Computed values

* tetragonal V5Ga4 (#139), (001) in-plane biaxial strain of +0.75%: DFT (r2SCAN) atomic volume 14 Å^3/atom
* tetragonal MgCdY6Si4 (#123): DFT (r2SCAN) atomic volume 23 Å^3/atom
* CSe2 (Pnma): r2SCAN+D3(BJ) atomic volume 29 Å^3/atom
* C2H6Cl5SeTa (Cmc21), +1% biaxial strain in the (001) plane: r2SCAN+D3(BJ) atomic volume 17 Å^3/atom
* tetragonal NaAlSiSe4 (#82): hybrid DFT (HSE06) atomic volume 27 Å^3/atom
* Ag6SeO6 (R-3): PET-OMat-S (machine-learned potential) atomic volume 14 Å^3/atom
* monoclinic C3H5AuClN (#11), at 2 GPa: HSE06+D3 atomic volume 11 Å^3/atom
* orthorhombic RhSn2 (#64), [100] axis strained uniaxially by -2%: HSE12 atomic volume 20 Å^3/atom [experimental value: unstrained RhSn2 (I4/mcm): volume 19.37 Å³/atom (diffraction)]
* cubic ScWF6 (#225): DFT (r2SCAN) atomic volume 17 Å^3/atom
* orthorhombic VNb2WSe8 (#25): r2SCAN+D3(BJ) atomic volume 21 Å^3/atom
* TiPd austenite, at 7.5 GPa: MACE-MPA-0 (machine-learned potential) atomic volume 15 Å^3/atom [experimental value: TiPd (Pm-3m) at ambient pressure: volume 16.08 Å³/atom (diffraction)]
* orthorhombic ZrTiIr (#74): DFT (r2SCAN) atomic volume 18 Å^3/atom
* W3Ru4Ti (I4/mmm): DFT (r2SCAN) atomic volume 15 Å^3/atom
* CrSCl (P3m1), at 6 GPa: DFT (LDA) atomic volume 16 Å^3/atom
* σ-Ta2Al (P42/mnm), -2.4% biaxial strain in the (001) plane: EAM (force field) atomic volume 18 Å^3/atom
* antiperovskite Y3TlC: DFT (r2SCAN) atomic volume 24 Å^3/atom
* tetragonal In3AlAs2Sb2 (#115), [100] axis strained uniaxially by +3.6%: DFT-PBEsol atomic volume 30 Å^3/atom
* tetragonal WRuCu (#107), (110) in-plane biaxial strain of -1%: DFT (r2SCAN) atomic volume 14 Å^3/atom
* cubic Rb2PdH6 (#225), (001) in-plane biaxial strain of +0.5%: PBEsol0 atomic volume 17 Å^3/atom
* rock-salt HgS (Fm-3m): hybrid DFT (HSE06) atomic volume 21 Å^3/atom [experimental value: HgS (F-43m): volume 25.05 Å³/atom (diffraction)]
* tetragonal LiAgCrO4 (#82), [001] axis strained uniaxially by +3.6%: SG4 atomic volume 15 Å^3/atom
* rhombohedral Mn4Co8Sn3Si (#166): DFT-PBEsol atomic volume 12 Å^3/atom
* orthorhombic R-13B1 (#36): BEEF-vdW atomic volume 19 Å^3/atom [experimental value: CBrF3 (P21/c): volume 17.63 Å³/atom (2 K, diffraction)]
* SrRh2O6 (P-31m): TM (remark: doubtful) atomic volume 14 Å^3/atom
* tetragonal MgHg2Zn2Se5 (#119): PET-OMAD-S (machine-learned potential) atomic volume 26 Å^3/atom
* orthorhombic Ti3SiB (#63): PET-OMAD-S (machine-learned potential) atomic volume 14 Å^3/atom
* hexagonal Y3IrAl3SnGe (#174), [11-20] axis strained uniaxially by -0.75%: DFT-PBEsol atomic volume 20 Å^3/atom
* rhombohedral SrZrPI (#160): MS0 atomic volume 28 Å^3/atom
* triclinic C8H26Al2N4 (#2), at 4.5 GPa: r2SCAN+D3(BJ) atomic volume 7 Å^3/atom
* C5H5NTe3 (P-1), -1.2% biaxial strain in the (001) plane: r2SCAN+D3(BJ) atomic volume 15 Å^3/atom
* tetragonal Zr2CoPtCu2In2 (#115): MACE-MPA-0 (machine-learned potential) atomic volume 17 Å^3/atom
* Sn2Cu5S7 (C2), +1.2% biaxial strain in the (100) plane: DFT (r2SCAN) atomic volume 20 Å^3/atom [experimental value: unstrained Sn2Cu5S7 (C2): volume 19.59 Å³/atom (293 K, diffraction)]